Computed values

r2SCAN+U run on monoclinic CsAgFeF6 (No. 15) finished: V/N = 17.1 Å³ per atom [expt.: CsAgFeF6 (Pnma): volume = 16.27 Å³/atom (diffraction)]
r2SCANh run on chalcocyanite (CuSO4) finished: V/N = 11.3 Å³ per atom [expt.: volume = 11.36 Å³/atom (diffraction)]
DFT-r2SCAN run on Cs3Cr4O12 (R3) finished: V/N = 19.8 Å³ per atom
r2SCAN+rVV10 run on cubic RbCdF3 (No. 221) finished: V/N = 16.9 Å³ per atom
DFT-PBE run on orthorhombic ZnO (No. 62) finished: V/N = 14.1 Å³ per atom [expt.: ZnO (P63mc): volume = 11.80 Å³/atom (diffraction)]
r2SCAN+rVV10 run on tetragonal KBiTi2O6 (No. 107) finished: V/N = 12.6 Å³ per atom
r2SCAN+D4 run on monoclinic AsPH4Cl2 (No. 8) finished: V/N = 17.1 Å³ per atom
r2SCAN+rVV10 run on trigonal CrVAsBr2 (No. 164) finished: V/N = 21.5 Å³ per atom
DFT-PBE run on Li8AlAs (P63mc) finished: V/N = 16.9 Å³ per atom
DFT-r2SCAN run on NiAs-type MgO, ISPIN = 1 finished: V/N = 9.4 Å³ per atom [expt.: MgO (Fm-3m): volume = 9.34 Å³/atom (diffraction)]
DFT-r2SCAN run on monoclinic RbZr4Br5 (No. 11) finished: V/N = 30.4 Å³ per atom
r2SCAN+rVV10 run on cubic Rb2SnI6 (No. 225) finished: V/N = 42.3 Å³ per atom [expt.: volume = 43.36 Å³/atom (diffraction)]